Calculated properties

Crystal, Symmetry, Functional, Bulk modulus [GPa], experimental value
AgCd₂AlS₄, #31, PET-MAD-S 1.6 (machine-learned potential), 62, -
Mg₃NCl₃, #221, PET-OMat-S (machine-learned potential), 69, -
wurtzite ZnSe, -, PBE, 57, ZnSe (F-43m): bulk modulus = 62.4 GPa
ordered Sn₀.₅Si₀.₅O₂, #20, SevenNet-l3i5+D3(BJ) (machine-learned potential), 15, -
NaCl-type TlBr, -, r2SCAN, 19, TlBr (Pm-3m): bulk modulus = 22.4 GPa (adiabatic)
zinc-blende Sn₀.₅Ge₀.₅, -, PET-OMAD-S (machine-learned potential), 49, -
Co₂IrSi₆, #71, MACE-MPA-0 (machine-learned potential), 171, -
TiGe₂O₆, #5, PBEsol, 20, -
ZnSiO3, Imm2, SevenNet-l3i5+D3(BJ) (machine-learned potential), 189, "ZnSiO3 (ilmenite): bulk modulus = 216 GPa (K' assumed 4, static compression XRD)"
AlGaB2N4, P-42m, PBEsol, 267, -
Y2Ni8GaAl, Cmmm, PET-OMat-S (machine-learned potential), 140, -
rock-salt ScBi, Fm-3m, revTPSS, 64, -